Computed values

1. Pt6AlGe (P4/mmm): r2SCAN volume 15 Å³ per atom
2. SrCu2Bi2 (P2_1/m): r²SCAN+rVV10 volume 24 Å³ per atom
3. Rb2LiAlBr6 (P-3m1): r²SCAN+rVV10 volume 29 Å³ per atom
4. KLiSnCl6 (P-31c): r²SCAN+rVV10 volume 27 Å³ per atom
5. KLaCdCl6 (P-31c): r²SCAN+rVV10 volume 31 Å³ per atom
6. quadruple perovskite PrCu3Ru4O12: r²SCAN+U volume 11 Å³ per atom
7. Y8P3Te4S (R-3m): r²SCAN+rVV10 volume 25 Å³ per atom
8. Sr5Pa5O18 (P-1): r2SCAN volume 16 Å³ per atom
9. Sr3Pd2Si4 (C2/m): r2SCAN volume 23 Å³ per atom
10. PrAs (P4/mmm): r²SCAN+rVV10 volume 25 Å³ per atom [lab value: PrAs (Fm-3m): volume = 26.96 Å³/atom (diffraction)]
11. Ti2GaSi (P2_1/m): r2SCAN volume 16 Å³ per atom
12. Y3Au2Al (P4/mmm): r2SCAN volume 23 Å³ per atom
13. Cu3Au4 (C2/m): r2SCAN volume 15 Å³ per atom
14. BaPdZrTe3 (P2_1/m): r²SCAN+rVV10 volume 29 Å³ per atom
15. NbMoSn4 (I4/mcm): r2SCAN volume 22 Å³ per atom
16. Hf2TiCu4Si4 (Immm): r2SCAN volume 14 Å³ per atom
17. ordered Hf0.75Ti0.25Se2 (R-3m): r²SCAN+rVV10 volume 25 Å³ per atom
18. Sc7Mg2 (P-31m): r2SCAN volume 25 Å³ per atom
19. FeRh2 (I4_1/amd): r2SCAN volume 13 Å³ per atom
20. FrCaP (P4/nmm): r²SCAN+rVV10 volume 35 Å³ per atom
21. ordered ZnI0.5Cl1.5 (Pmm2): r²SCAN+rVV10 volume 26 Å³ per atom
22. Ta2Te3 (P2_1/m): r²SCAN+rVV10 volume 26 Å³ per atom [lab value: Ta2Te3 (C2/m): volume = 25.83 Å³/atom (diffraction)]
23. MgMoPoO6 (P2_12_12): r²SCAN+rVV10 volume 13 Å³ per atom
24. C13H19NO3 (P-1): r²SCAN+rVV10 volume 8 Å³ per atom